First-principles data

1. orthorhombic lanthanum gallium oxide: LDA a 5.431 Å, unit-cell parameter b 7.681 Å, length of lattice vector c 5.458 Å; vs expt.: a = 5.492 Å (295 K, diffraction, on the paper's own axes)
2. calcium magnesium silicide [Pnma, No. 62]: r2SCAN+D3 formation energy -0.53 eV/atom
3. Sn2Na3ClF6 [R-3c, No. 167]: LAK a 5.700 Å, length of lattice vector c 43.331 Å; vs expt.: a = 5.741, c = 43.503 Å (296 K, X-ray diffraction)
4. chalcopyrite LiInTe2 [I-42d]: r2SCAN atomic volume 33.4 Å^3/atom
5. Al20Ti2La [Fd-3m, No. 227]: rVV10 magnetic moment 0.00 Bohr magnetons per atom
6. beta-gallium monosulfide: LAK, Reuss's bound, as under hydrostatic pressure bulk modulus B_0 41 GPa; vs expt.: bulk modulus 37 GPa
7. Ca2N [R-3m]: r2SCAN+D3, Reuss's bound, as under hydrostatic pressure bulk modulus B_0 36 GPa; vs expt.: bulk modulus 45 GPa (synchrotron powder XRD in a diamond-anvil cell at room temperature)
8. perovskite potassium zinc trifluoride: r2SCAN+rVV10 formation energy -2.88 eV/atom